{"formula": "LaLuSe3", "sg": "P21/m", "xc": "PBEsol+D3(BJ)", "remark": "doubtful: it relaxed to a cell whose proportions differ from the given one's by over 8%", "cell volume per atom [A^3/atom]": 26}
{"formula": "GeTi3O8", "sg": "R3m", "case": "+1.2% biaxial strain in the (0001) plane", "xc": "GGA-PBEsol", "cell volume per atom [A^3/atom]": 24}
{"formula": "ordered HgS0.2Se0.8", "sg": "R3m", "case": "-2% axial strain in the [0001] direction", "xc": "Stillinger-Weber (force field)", "cell volume per atom [A^3/atom]": 27}
{"formula": "FeAuK2H6", "sg": "P4/mmm", "xc": "PET-OMat-S (machine-learned potential)", "cell volume per atom [A^3/atom]": 12}
{"formula": "ilmenite-type magnesium metastannate", "xc": "rigid-ion Morse (force field)", "cell volume per atom [A^3/atom]": 11}
{"formula": "InNbSr2O6", "sg": "Fm-3m", "case": "P = 4.5 GPa", "xc": "GGA-PBE", "cell volume per atom [A^3/atom]": 14, "experiment": "InNbSr2O6 (P21/c) at ambient pressure: volume = 13.36 Å³/atom (diffraction)"}
{"formula": "GaB2As3", "sg": "P3m1", "xc": "MACE-MPA-0 (machine-learned potential)", "cell volume per atom [A^3/atom]": 17}
{"formula": "Co4EuKP4", "sg": "Cmmm", "xc": "PBE+U", "cell volume per atom [A^3/atom]": 17}